Calculated properties

Mn1 O6 Sn1 Sr2 in P-3m1 / GGA-PBE (remark: not the ground state) / magnetization M 0.3 μB per atom
Bi2 Mn1 Te4 in R-3m / rev-vdW-DF2 / hole conductivity effective mass (directional harmonic mean) 0.267 m_0 / maximum local spin moment 4.163 μB [measured: ordered moment 4.04 μB (for Mn, 10 K, neutron powder diffraction)]
B1 In1 N1 P1 in P3m1 / revPBE+D3(BJ) / formation energy per atom -0.2 eV atom⁻¹
Al4 Eu1 in I4/mmm / WC (remark: doubtful) / mean density of states in a window of roughly ±0.2 eV centred on E_F 0.392 states/eV per atom / spin polarisation near the Fermi level 30.12 %
Al1 As3 Ga1 In1 in Cm / r²SCAN / hole conductivity effective mass (directional harmonic mean) 0.155 m_0
Al1 B1 N1 P1 in P3m1, (0001) plane strained biaxially by -3%, remaining dimensions unchanged / HSE06@PBE / calculated E_gap 1.5 eV
Ge4Si5C3 in P3m1 / GGA-PBE (remark: doubtful) / mean density of states in a window of roughly ±0.4 eV centred on E_F 0.139 states/eV per atom
ε-iron monosilicide in P2_13 / DFT-LDA / formation energy per atom -0.7 eV atom⁻¹ [measured: formation enthalpy -78.8 kJ/mol (298.15 K)]
Ba3PSb in Pmm2 / GGA-PBEsol / formation energy per atom -0.8 eV atom⁻¹
ordered NbMoS2.5Se1.5 in P3m1, (0001) plane strained biaxially by +2.4%, remaining dimensions unchanged / r²SCAN+D3(BJ) / energy difference ΔE with respect to the unstrained lattice 16.03 meV/atom / half-trace of the in-plane stress tensor (compression negative) 5.440 GPa
Ba3 O9 Ti2 Zr1 in Cmm2, +1.6% (100) biaxial strain / GGA-PBEsol / atomic volume 14 Å³ per atom
Co3 Fe2 Pd3 in Fmmm / EAM (force field) / K_0 177 GPa
hafnium diselenide (HfSe2), sheet, isotropic in-plane strain of +1.6% / r²SCAN / calculated E_gap 1.2 eV
Ge2 La1 Pd2 in I4/mmm / r²SCAN / mean density of states in a window of roughly ±0.2 eV centred on E_F 0.515 states/eV per atom
Bi1 Na1 Te2 in P4/mmm / AM05 / calculated E_gap 0.0 eV
ordered Si0.5Ge0.25Sn0.25 in Pm, +1.5% (010) biaxial strain / r²SCAN / atomic volume 25 Å³ per atom
ordered Si0.5Sn0.5 in R3m / PET-OMat-S (machine-learned potential) / atomic volume 28 Å³ per atom
cinnabar-type cadmium telluride in P3_221 / HSE / calculated E_gap 0.8 eV [measured: CdTe (F-43m): band gap 1.49 eV (300 K)]
Al3 As2 P1 in Imm2, -1% uniaxial deformation along [010] / PBEsol+SOC / hole conductivity effective mass (directional harmonic mean) 0.270 m_0
beta-SrCN2 in R-3m / MACE-MPA-0 (machine-learned potential) / lowest ω_opt(Γ) (< 0 if imaginary) 182.9 cm⁻¹
CuPt-ordered Ga0.5Al0.5As / GLLB-SC / calculated E_gap 1.6 eV
C1 Cr1 N1 Ti1 in R3m, -2% (0001) biaxial strain / SevenNet-l3i5 (machine-learned potential) / atomic volume 9 Å³ per atom
Pt2ZnAg in P4/mmm / GGA-PBEsol / K_0 197 GPa
ZrCo6Ge6 in P6/mmm, +1% biaxial strain in the (0001) plane / GGA-PBE / calculated E_gap 0.0 eV
Pd1 Pt3 Sn4 Ti4 in P-43m / PET-MAD-S 1.6 (machine-learned potential) / atomic volume 20 Å³ per atom
ordered AlP0.25Sb0.5As0.25 in Pmm2, external pressure of 8 GPa / r²SCAN (remark: without LO-TO splitting) / highest-frequency Γ mode without LO–TO splitting 447 cm⁻¹
Pb2SeTe in P4mm, +1% uniaxial strain along [001], other dimensions held / r²SCAN (remark: without LO-TO splitting) / highest-frequency Γ mode without LO–TO splitting 110 cm⁻¹
Al2 O6 Te1 in Cmmm / PBEsol+D3 (remark: doubtful: it includes the strain energy of another functional's geometry) / formation energy per atom -2.2 eV atom⁻¹
orthorhombic palladium monosilicide / revTPSS / mean density of states in a window of roughly ±0.4 eV centred on E_F 0.274 states/eV per atom
ordered Ga0.5In0.5Sb in P3m1 / GGA-PBE (remark: doubtful) / G_VRH 22.81 GPa / modulus of elasticity (Hill average) 57.48 GPa / elastic modulus C11 72.38 GPa / elastic modulus C12 26.06 GPa / elastic modulus C13 18.92 GPa / elastic modulus C33 86.83 GPa
ordered Zn0.5Hg0.5S0.5Se0.5 in P3m1, external pressure of 1.5 GPa / HSE06@PBE / calculated E_gap 1.3 eV
ordered Sn0.5Si0.25Ge0.25O2 in Pmmm / DFT-LDA (remark: doubtful: it includes the strain energy of another functional's geometry) / total energy with respect to the Imm2-ordered phase 20.56 meV/atom